Computed values

A nanosheet of WMo2S4TeSe was studied in PBE+rVV10L (remark: doubtful: it includes the strain energy of another functional's geometry), where its enthalpy of mixing from the two-dimensional end members WMo2S4Se2 and WMo2S4Te2 of the same structure type equals 6.933 meV per atom.
Within r2SCAN meta-GGA, InScO3 [R3c] is found to have a calculated band gap of 3.24 eV.
Within r2SCAN meta-GGA, a nanosheet of GeP is found to have an E_vac − E_CBM of 4.00 eV.
The (010) face of BaSe2 [C2/c] (7.2 Å film) was studied in DFT (PBE), where its E_vac − E_CBM equals 2.73 eV.
Within DFT-LDA, AgBiTeCl2 [Cmcm] is found to have a conduction-band effective mass of 0.26 mₑ.
InPN2 [P3m1] was studied in DFT-LDA, where its density of states within about 0.2 eV of the Fermi energy equals 0.224 states/eV per atom and its Fermi-surface average of v_F equals 4.756 10⁵ m/s.
Within revPBE, the (001) face of C49 TiSi2 [Cmcm] (7.1 Å film) is found to have a calculated band gap of 0.00 eV. Measurements on bulk TiSi2 (C49, Cmcm) find a band gap of 0 eV (metallic, no gap).
A nanosheet of HfSe2 [P63/mmc] (1 layer) was studied in DFT (PBE) (remark: doubtful: it includes the strain energy of another functional's geometry), where its E_f equals -1.17 eV atom⁻¹.
A (110)-oriented film of GaCo (about 12 Å thick, with Al for the outermost Ga) was studied in DFT (PBE), where its density of states within about 0.2 eV of the Fermi energy equals 0.602 states/eV per atom.
The (11-20) face of CoNiCu [P3m1] (3.8 Å film) was studied in DFT (PBE), where its work function equals 4.39 eV.
Within DFT-LDA, TiVGe2 [Pmm2] is found to have a density of states within about 0.4 eV of the Fermi energy of 0.726 states/eV per atom.
Within PET-OMAD-S+D3(BJ) (machine-learned potential), a nanosheet of W4Te3Se5 is found to have an E_f of -0.18 eV atom⁻¹.
SnPb3Se2Te2 [I4/mmm] was studied in DFT-LDA (remark: doubtful), where its polycrystalline shear modulus in the Voigt-Reuss-Hill approximation equals 30.96 GPa, its Young's modulus E in the Hill approximation equals 77.99 GPa, its VRH Poisson's ratio equals 0.260, its longitudinal sound speed in the polycrystalline material equals 3.420 km/s, its transverse elastic wave velocity in the polycrystal equals 1.948 km/s and its Θ_D (elastic) equals 209.0 K.
The (11-20) surface of Zn3SSeTe [P3m1] (4.1 Å film) was studied in DFT (PBE), where its surface energy σ equals 0.17 J/m².
Al3FeCo2Ni2 [I4mm] was studied in DFT (PBEsol), where its density of states within about 0.4 eV of the Fermi energy equals 0.626 states/eV per atom, its electron spin polarization in an energy window around E_F equals -24.55 % and its largest on-site spin moment equals 2.756 μB.
A neutral Si vacancy (V_Si) (site 2 of 5) in Ge3Si5 [Cm] (32-atom cell, Ge-rich) was studied in DFT (PBEsol), where its ΔE_f equals 3.38 eV.
Within DFT (PBEsol), the (100) face of ThSb2 [P4/nmm] (4.4 Å film) is found to have a work function of 4.88 eV.
Within DFT (PBEsol), AlB3Sb3As [R3m] is found to have an average volume per atom of 19.4 Å^3/atom.
R8 Si [R-3] was studied in PET-OMAD-S (machine-learned potential), where its average volume per atom equals 17.6 Å^3/atom. Measurements on Si (Fd-3m) find a volume of 20.02 Å³/atom (298 K, diffraction).
Neutral O in an interstitial position (O_i) in 2H-WSe2 (24-atom cell, W-rich) was studied in PBE+D3(BJ), where its ΔE_f equals -0.06 eV.
The (11-20) face of AlB2P3 [P3m1] (6.8 Å film) was studied in HSEsol, where its calculated band gap equals 1.36 eV.
HfPtS4 [P2/m] was studied in PBE+D3(BJ), where its average volume per atom equals 19.7 Å^3/atom.
Fe replacing Mn (Fe_Mn) in V2Mn [P-3m1] (1 in 9) was studied in DFT (PBEsol), where its density of states within about 0.4 eV of the Fermi energy equals 0.836 states/eV per atom.
Within DFT (PBEsol), Te replacing I (Te_I) (4-fold site) in Na4BaS2I2 [P4/mmm] (25% Te) is found to have a lattice parameter a of 5.119 Å, a lattice constant c of 11.46 Å, an average nearest-neighbor distance at the 4-coordinate dopant site of 3.620 Å and a relative change in mean atomic volume of -0.835 %.